Formula, Symmetry, System, experiment, Method, Remark, Result
Si2Se, -, two-dimensional structure, -, BLYP, -, calculated largest gap near EF 0.238 eV; calculated E_LUMO − E_HOMO 0.238 eV
ZnSiN2, No. 122, "Ga atom occupying a Zn lattice site, 1 out of 10", -, DFT (PBEsol), -, calculated largest gap near EF 3.101 eV; calculated E_LUMO − E_HOMO 0.000 eV
Ga5AlP4Sb2, No. 25, "Te atom occupying a Sb lattice site, 1 out of 8", -, DFT (PBEsol), -, calculated largest gap near EF 0.301 eV; calculated E_LUMO − E_HOMO 0.000 eV
B1 PbTe, -, "Nb atom occupying a Pb lattice site, 1 out of 16", "undoped PbTe (rock salt, Fm-3m): band gap = 0.32 eV (300 K)", AM05, "doubtful: the moment doesn't fit the electron count, so bands are partly filled on this k-mesh", calculated largest gap near EF 0.743 eV; calculated E_LUMO − E_HOMO 0.000 eV
SnHfSi2O7, No. 5, "B atom occupying a Si lattice site, B doping level: 25%", -, HSE06 hybrid DFT, -, calculated largest gap near EF 2.737 eV; calculated E_LUMO − E_HOMO 0.000 eV
MgSe, P42/mnm, "As substituting for Se, 1 in 16", "undoped MgSe (zincblende, F-43m): band gap = 4.0 eV", MS2, -, calculated largest gap near EF 1.962 eV; calculated E_LUMO − E_HOMO 0.908 eV
ZnSeO3, Pnma, "Ca substituting for Zn, 1 in 8", -, HSE06 hybrid DFT, -, calculated largest gap near EF 5.112 eV; calculated E_LUMO − E_HOMO 5.112 eV
SnGe11, No. 5, -, -, HSE06 hybrid DFT, -, calculated largest gap near EF 0.635 eV; calculated E_LUMO − E_HOMO 0.635 eV
chalcopyrite AgAlS2, I-42d, "Hg substituting for Al, 1 in 8", "undoped AgAlS2 (I-42d): band gap = 3.13 eV (single crystal, room-temperature gap)", HSE06 hybrid DFT, -, calculated largest gap near EF 2.464 eV; calculated E_LUMO − E_HOMO 0.000 eV; cell spin magnetic moment 1 μB; maximum local spin moment 0.113 μB
CdZn3S3Se, No. 156, -, -, DFT-LDA, -, calculated largest gap near EF 1.351 eV; calculated E_LUMO − E_HOMO 1.351 eV
PtSnS, Pca21, "neutral Pt vacancy, 24-atom cell", -, HSE06 hybrid DFT, -, calculated largest gap near EF 0.296 eV; calculated E_LUMO − E_HOMO 0.296 eV
LiO, No. 136, -, "LiO (P63/mmc): optical gap = 3.0 eV (powder, 295 K, UV/Vis diffuse reflectance)", r2SCAN meta-GGA, -, calculated largest gap near EF 3.851 eV; calculated E_LUMO − E_HOMO 3.851 eV
ZnSnO3, Pnc2, "neutral O vacancy (site 4 of 4), 40-atom cell", ZnSnO3 (phase not stated): band gap = 3.5 eV (1e+20 carriers per cm³), HSE06 hybrid DFT, -, calculated largest gap near EF 2.324 eV; calculated E_LUMO − E_HOMO 2.324 eV
NiBiF5, C2/c, "Al substituting for Ni, 1 in 4", -, HSE06 hybrid DFT, not the ground state; doubtful: the cell isn't fully relaxed, calculated largest gap near EF 4.212 eV; calculated E_LUMO − E_HOMO 0.076 eV; cell spin magnetic moment 5 μB; maximum local spin moment 1.619 μB
LiSrCuF6, No. 149, "neutral F monovacancy, cell size N_atoms = 27", -, DD-RSH-CAM, -, calculated largest gap near EF 8.383 eV; calculated E_LUMO − E_HOMO 8.383 eV; cell spin magnetic moment 5 μB; maximum local spin moment 1.619 μB
Cd5Zn3S7Se, No. 156, "P atom occupying a S lattice site (site 5 of 7), 1 out of 21", -, DFT-LDA, -, calculated largest gap near EF 0.714 eV; calculated E_LUMO − E_HOMO 0.000 eV
La2ScAlO6, No. 14, "Sr atom occupying a Sc lattice site, 1 out of 4", -, HISS, -, calculated largest gap near EF 6.190 eV; calculated E_LUMO − E_HOMO 0.199 eV; cell spin magnetic moment 1 μB; maximum local spin moment 0.314 μB
MgFe2O4, P2/m, "Sn substituting for Fe, 1 in 8", -, HSE06 hybrid DFT, -, calculated largest gap near EF 1.328 eV; calculated E_LUMO − E_HOMO 0.801 eV; cell spin magnetic moment 4 μB; maximum local spin moment 3.865 μB
Ca2RuAg3O6, No. 12, -, -, r2SCAN0, not the ground state, calculated largest gap near EF 2.694 eV; calculated E_LUMO − E_HOMO 2.694 eV; maximum local spin moment 1.987 μB
AgCu2PS4, No. 31, "I atom occupying a S lattice site (site 2 of 3), 1 out of 16", -, r2SCAN+D3(BJ), doubtful, calculated largest gap near EF 0.377 eV
K2Li4AsSb, No. 25, "Sr atom occupying a K lattice site (site 2 of 2), 1 out of 8", -, HSE06 hybrid DFT, "doubtful: the cells may be in different spin or electronic states, so their differences needn't come from the stated change", calculated largest gap near EF 0.962 eV; cell spin magnetic moment 0.250 μB; maximum local spin moment 0.020 μB
MgCd4ZnS6, Pm, "neutral Cd vacancy (site 2 of 4), 24-atom cell", -, r2SCAN meta-GGA, -, calculated largest gap near EF 1.750 eV; calculated E_LUMO − E_HOMO 0.000 eV
CsLaTe2, No. 194, -, -, PBE0, -, calculated largest gap near EF 2.972 eV; calculated E_LUMO − E_HOMO 2.972 eV
BaTeI, No. 12, "neutral I monovacancy, cell size N_atoms = 30", -, r2SCAN meta-GGA, -, calculated largest gap near EF 0.853 eV; calculated E_LUMO − E_HOMO 0.000 eV